First-principles data

formula	space group	case	method	remark	volume per atom [A^3/atom]	measured
ordered TaW0.5Mo0.5C2	Pmm2	-	TM	-	10.9	-
LaPtSb	P63/mmc	-	SevenNet-0 (machine-learned potential)	-	26.0	-
ZnSnPAs	R3m	-	r2SCAN-L	-	24.1	-
Li2TlInI4	P2/m	-	PBEsol	-	32.5	-
Sr2In2O2Te3	C2/m	-	HSE06	-	26.1	-
Zn3S2Te	I-4m2	-1% uniaxial strain along [001]	LDA	-	21.6	-
TiRh2	P2/m	-	LDA	-	13.7	-
VInO2	R-3m	-	r2SCAN+D3(BJ)	doubtful: the cells may be in different spin or electronic states, so their differences needn't come from the stated change	12.8	-
ordered BeHgS0.5Te1.5	Pmm2	-1% biaxial strain in the (001) plane	PBEsol	-	25.2	-
CoPt8	I4/mmm	-	vdW-DF2	-	16.9	-
AgCuGa2Te3S	Cm	+3% biaxial strain in the (001) plane	r2SCAN+SOC	-	27.1	-
wurtzite zinc telluride	P63mc	+1.2% biaxial strain in the (10-10) plane	PBEsol	-	28.3	unstrained ZnTe (P63mc): volume = 27.59 Å³/atom (diffraction)
InS	R-3m	-	PET-OMAD-S+D3(BJ) (machine-learned potential)	-	24.7	InS (Pnnm): volume = 23.29 Å³/atom (diffraction)
ZrTa2Al4	I4/mmm	-	AM05	-	17.2	-
Sn3Pt2S8Se2	P3m1	-	PET-OMat-S+D3(BJ) (machine-learned potential)	-	20.8	-
Cs3Au2I	P4/mmm	-	SevenNet-0 (machine-learned potential)	-	45.1	-
GaAg3	P-6m2	-	PET-OMat-S (machine-learned potential)	-	17.7	-
HfTi3CN3	Pm-3m	-	r2SCAN	-	10.2	-
Sn3HfO8	C2/m	-	PBEsol	-	12.3	-
YGa3N4	I-42m	-	PET-OMAD-S (machine-learned potential)	-	12.8	-
galena (lead(II) sulfide)	-	+1% uniaxial strain along [110]	MACE-MPA-0 (machine-learned potential)	-	27.3	unstrained PbS (Fm-3m): volume = 25.91 Å³/atom (150 K, diffraction)
ordered CdS0.5Se0.25Te0.25	I-42m	-	r2SCAN	-	28.5	-
SrPb5Te6	C2/m	-	r2SCAN	-	35.5	-
barium gallate	I41/a	-	PBEsol	-	13.8	-
RhNiSb	P4/nmm	-	HSEsol	-	14.6	-
InGa3NAs3	Pm	+2% biaxial strain in the (010) plane	PBEsol	-	21.0	-
Ca2Mg3Pd	R-3m	-	WC	-	24.0	-
hawleyite (cadmium sulphide)	-	-	PBEsol	-	24.7	volume = 24.81 Å³/atom (diffraction)
rhombohedral perovskite cesium germanium tribromide	-	-	B3PW91	-	38.9	-
Be2Zn3CdSe2Te4	C2	-1% uniaxial strain along [100]	PET-OMat-S (machine-learned potential)	-	26.1	-
Ag3NiCu2Sn2	Amm2	-	LDA	-	15.3	-
MoSi2-type Ti2Pd	-	-2.25% uniaxial strain along [100]	HSE06	-	15.8	unstrained Ti2Pd (I4/mmm): volume = 16.00 Å³/atom (diffraction)